Computed values

compound  space group  case  method  remark  result  expt.
InSb-I  -  -  PET-MAD-S 1.6 (machine-learned potential)  -  cell volume per atom 35.0 Å3/atom  volume 33.98 Å³/atom (diffraction)
Ca4ZnO5(110) slab  #87  10.6 Å thick film  rigid-ion Morse (force field)  -  surface energy 1.25 J m⁻²  -
GeSi2  #164  neutral V_Ge, +1% biaxial strain in the (0001) plane (cubic {111}), 24-atom supercell, Si-rich conditions  rSCAN  doubtful  defect formation energy 3.63 eV  -
CsO  #71  Cl_O, 1 in every 16 substituted  SevenNet-l3i5 (machine-learned potential)  -  substitution energy E_sub -1.04 eV  -
TiMo7  Cmmm  -  AM05  -  density of states within about 0.4 eV of the Fermi energy 0.544 states/eV per atom  -
SbInSeTe2  -  atomically thin sheet  DFT (r2SCAN)  doubtful  ionisation energy 4.94 eV  -
GeSnSi2O8  Immm  -  DFT-PBE  -  average distance from Sn to its 6 nearest neighbors 2.029 Å  -
CdCo2Sb2P6O24  #148  -  DFT-PBE  -  cell volume per atom 13.1 Å3/atom  -
rutile TiO2(100) slab  -  6.9 Å thick film  hybrid DFT (HSE06)  -  calculated min. direct gap 3.682 eV  bulk TiO2 (rutile, P42/mnm): smallest direct gap 3.2 eV
NbWTe4  #187  As_Te (next to 3 Nb), 1 in every 16 substituted  DFT-PBE  doubtful: the average over energy may be far from the value at the Fermi level itself, and can even change the other way  density of states within about 0.4 eV of the Fermi energy 0.484 states/eV per atom  -
Cu2SnS3  Cc  (010) surface, 11.4 Å film  DFT (LDA)  doubtful: it includes the strain energy of another functional's geometry  surface energy 0.65 J m⁻²  -
AgCl  R-3m  O substituting for Cl, under +2.4% of biaxial strain in the (111) plane, 1 in 16  DFT-PBEsol  -  ⟨d⟩ from the doped site to its 6 NNs 2.427 Å; lattice volume change on a per-atom basis -1.486 %  -
beta-WB  #63  neutral C_i, simulation box of 28 atoms  DFT-PBEsol  -  greatest distance moved by any host atom 0.534 Å  -
TiNbW2Al12  #139  neutral Nb_W, 32-atom cell, μi = μi(pure element)  DFT-PBE  doubtful: it includes the strain energy of another functional's geometry  defect formation energy -1.16 eV  -
Si2CGe(11-20) slab  #160  5.2 Å thick film  DFT (LDA)  -  density of states at the Fermi level 0.361 states/eV per atom  -
half-Heusler ZrCoSb  -  -  DFT-PBEsol  -  cell volume per atom 18.2 Å3/atom  -